{"compound": "ZrTiTaWN5", "space_group": "R3m", "method": "r2SCAN meta-GGA", "volume [A^3/atom]": 10.3}
{"compound": "Mn6SnO8", "space_group": "Fm-3m", "method": "r2SCAN meta-GGA", "volume [A^3/atom]": 11.7}
{"compound": "Ca4Pt", "space_group": "I4/mmm", "method": "r2SCAN meta-GGA", "volume [A^3/atom]": 36.4}
{"compound": "Li2Ca13Ge18N32", "space_group": "C2", "method": "r2SCAN meta-GGA", "volume [A^3/atom]": 13.1}
{"compound": "PrNbO4", "space_group": "C2/c", "method": "r2SCAN meta-GGA", "volume [A^3/atom]": 13.7}
{"compound": "NbSe2Br2", "space_group": "C2/m", "measured": "volume 25.58 Å³/atom (293 K, diffraction)", "method": "r2SCAN+D4", "volume [A^3/atom]": 26.2}
{"compound": "AlZr3Si2Se3", "space_group": "P-4m2", "method": "r2SCAN meta-GGA", "volume [A^3/atom]": 19.0}
{"compound": "ordered SrSn0.5Ge1.5P3O12", "space_group": "P-1", "method": "r2SCANh", "volume [A^3/atom]": 12.6}
{"compound": "Sc6Ta3C6S2Br", "space_group": "P63/mmc", "system": "NM calculation", "method": "r2SCAN meta-GGA", "volume [A^3/atom]": 13.8}
{"compound": "HfAl2", "space_group": "Fd-3m", "method": "r2SCAN meta-GGA", "volume [A^3/atom]": 17.1}
{"compound": "CsWO3F", "space_group": "P-6", "method": "r2SCAN meta-GGA", "volume [A^3/atom]": 17.8}
{"compound": "Ba4CaZnSe2O12", "space_group": "R-3m", "method": "HSE06 hybrid DFT", "volume [A^3/atom]": 13.2}
{"compound": "ordered RhIn0.5Ga0.5", "space_group": "Fm-3m", "method": "r2SCAN+rVV10", "volume [A^3/atom]": 14.9}
{"compound": "MgZr2Cu2", "space_group": "P4/mbm", "method": "r2SCAN meta-GGA", "volume [A^3/atom]": 18.1}
{"compound": "V19Te16", "space_group": "Pm", "method": "r2SCAN+rVV10", "volume [A^3/atom]": 22.2}
{"compound": "Cs2Pt(CN)4", "space_group": "I4/mcm", "method": "r2SCAN meta-GGA", "volume [A^3/atom]": 22.4}
{"compound": "YCuZn", "space_group": "Pnma", "method": "r2SCAN meta-GGA", "volume [A^3/atom]": 18.5}
{"compound": "PtZn2", "space_group": "Cmmm", "method": "r2SCAN+rVV10", "volume [A^3/atom]": 13.9}
{"compound": "LuTiN2", "space_group": "R-3m", "method": "r2SCAN meta-GGA", "volume [A^3/atom]": 11.2}
{"compound": "TlCl3", "space_group": "C2/m", "method": "r2SCAN+rVV10", "volume [A^3/atom]": 27.7}
{"compound": "HfZr7AgAl2Pb4N4", "space_group": "Pm", "method": "r2SCAN meta-GGA", "volume [A^3/atom]": 19.2}
{"compound": "Na4Mg2Sn6B9N9Se16", "space_group": "P3m1", "method": "r2SCAN+rVV10", "volume [A^3/atom]": 18.5}
{"compound": "Zr2NbO2N3", "space_group": "Cmcm", "method": "HSE06 hybrid DFT", "volume [A^3/atom]": 13.6}
{"compound": "Ba7Zn2In4Sn6Br2", "space_group": "R-3m", "method": "r2SCAN+rVV10", "volume [A^3/atom]": 33.8}
{"compound": "TbZr2Te4", "space_group": "C2/m", "method": "r2SCAN meta-GGA", "volume [A^3/atom]": 29.9}
{"compound": "Ra2Fe2GeO7", "space_group": "P21", "method": "r2SCAN+U", "volume [A^3/atom]": 17.1}
{"compound": "La4FeIr5", "space_group": "C2/m", "method": "DFT (PBEsol)", "volume [A^3/atom]": 21.0}
{"compound": "Ru5ZnAl6", "space_group": "Immm", "method": "r2SCAN meta-GGA", "volume [A^3/atom]": 13.4}
{"compound": "SrPt3O6", "space_group": "Cmmm", "method": "r2SCAN meta-GGA", "volume [A^3/atom]": 12.4}
{"compound": "NaCuZnTe2", "space_group": "P3m1", "method": "r2SCAN meta-GGA", "volume [A^3/atom]": 25.7}
{"compound": "CaGe2O5", "space_group": "Pbcn", "measured": "CaGe2O5 (P1): volume 11.28 Å³/atom (diffraction)", "method": "r2SCAN meta-GGA", "volume [A^3/atom]": 11.0}
{"compound": "GeSiB5", "space_group": "C2", "method": "r2SCAN meta-GGA", "volume [A^3/atom]": 10.8}